Computed values

Within HSEsol, the (111) facet of ceria (ceric oxide) (Fm-3m, #225) (d_slab = 6.2 Å) is found to have a calculated Eg^dir of 3.638 eV. In experiments on bulk CeO2 (cubic fluorite, Fm-3m), the smallest direct gap is 3.27 eV (powder, UV-vis absorption). cubic dicesium cerium hexachloride (Fm-3m, #225) was studied in DFT-HSE06, where its calculated Eg^dir equals 3.513 eV.